Calculated properties

Crystal; Symmetry; Case; Method; Calculated band gap [eV]; experiment
TaO2; I41/a; no spin; HSE; 1.31; TaO2 (P42/mnm): band gap 0.3 eV (film, spectroscopic ellipsometry)